Calculated properties

PBE predicts that iron tetrafluoride (space group No. 2) has a mass per unit volume of 2.51 g/cm³, a signed distance to the hull of all other phases (positive above) of 18 meV atom⁻¹ and an E_coh of 3.83 eV atom⁻¹.
G0W0 with the Bethe-Salpeter equation (from r²SCAN) predicts that VAg3S4 (space group No. 215) (remark: estimated for the indirect exciton, with the direct one at 1.49 eV) has a computed optical bandgap at the G0W0/BSE level of 1.30 eV.
r²SCAN+U+V (U and V by linear response) predicts that rubidium ferrite (space group No. 122) (element: Fe) has a largest atomic magnetic moment from r²SCAN+U+V of 3.71 μ_B.
r²SCAN+U gives IrCoSr2O6 (space group No. 2) a net magnetization of 0.40 Bohr magnetons per atom.
r2SCAN gives Rb2NiF5 (space group P4/mmm) (remark: the magnetic order is undecided) a maximum magnetic moment on an individual atom of 0.81 μ_B and a magnetisation μ_0M of 0.00 T.
r2SCAN gives LuAlO3 (space group P63cm) a mass per unit volume of 7.43 g/cm³, a signed distance to the hull of all other phases (positive above) of 62 meV atom⁻¹ and an E_coh of 6.84 eV atom⁻¹. In experiments on LuAlO3 (Pnma), the density is 8.4 g/cm³ (298 K, Ce-activated).
PBE gives CoFe2B (space group No. 62) a maximum magnetic moment on an individual atom of 1.98 μ_B, a magnetisation μ_0M of 1.56 T, an absolute spin polarisation at the Fermi level of 41 % and an E(lowest non-FM order) − E(FM) of 75 meV per magnetic atom.
r²SCAN+rVV10 gives CuLiI2 (space group No. 156) an enthalpy of formation of -0.74 eV atom⁻¹.
HSE06 gives RbCuZrS3 (space group P21/m) a computed electronic band gap of 1.28 eV. Experimentally, RbCuZrS3 (Cmcm) has a band gap of 1.44 eV (diffuse reflectance).
PBE predicts that KB2H7 (space group No. 18) has an enthalpy of formation of -0.25 eV atom⁻¹.
r²SCAN+rVV10 predicts that manganese tribromide (space group No. 162) has a mass per unit volume of 4.53 g/cm³, an E_coh of 2.89 eV atom⁻¹ and a total density of states (TDOS) at E_F of 0.96 per eV per atom.
PBE predicts that Be2Mn (space group No. 227) has a mass per unit volume of 4.72 g/cm³, a signed distance to the hull of all other phases (positive above) of 12 meV atom⁻¹, an E_coh of 4.03 eV atom⁻¹ and a total density of states (TDOS) at E_F of 0.70 per eV per atom. Experimentally, Be2Mn (P63/mmc) has a density of 4.494 g/cm³ (X-ray density).
HSE06 gives CrMg3S4 (space group No. 140) a volume per atom of 17.4 Å^3/atom.
r2SCAN predicts that ReF4 (space group I4/mmm) has a net magnetization of 0.00 Bohr magnetons per atom.
PBE gives Ca2RuAl3 (space group R-3m) (no spin) a mass per unit volume of 3.66 g/cm³, an E_coh of 3.83 eV atom⁻¹ and a total density of states (TDOS) at E_F of 0.79 per eV per atom.
HSE06 predicts that CuTlO (space group No. 139) (no spin) has a volume per atom of 19.6 Å^3/atom.
r2SCAN predicts that PdK2O2 (space group No. 71) has a B_0 of 64 GPa.
r2SCAN predicts that PdLa2H2O2 (space group No. 139) has a net magnetization of 0.00 Bohr magnetons per atom.
PBE gives strontium pyroborate (space group No. 4) a volume per atom of 14.1 Å^3/atom. Experimentally, Sr2B2O5 (P21/c) has a volume of 13.66 Å³/atom (295 K, diffraction).
r2SCAN gives Na3MnO4 (space group Pmn21) an enthalpy of formation of -1.85 eV atom⁻¹.
HSEsol predicts that CuBiTeBr2 (space group No. 156) has a computed direct gap E_g^dir of 1.63 eV, a computed band-gap energy (incl. SOC) of 0.67 eV, a mass per unit volume of 6.18 g/cm³ and a signed distance to the hull of all other phases (positive above) of 35 meV atom⁻¹.
HSE06 gives HgTl2GeSe4 (space group No. 121) a computed direct gap E_g^dir of 1.17 eV.
r2SCAN gives Ag2NiCl6 (space group C2/m) a maximum magnetic moment on an individual atom of 1.38 μ_B, a magnetisation μ_0M of 0.02 T and an E(lowest non-FM order) − E(FM) of 15 meV per magnetic atom.
PBEsol gives ScFeSi (space group Pnma) an enthalpy of formation of -0.75 eV atom⁻¹.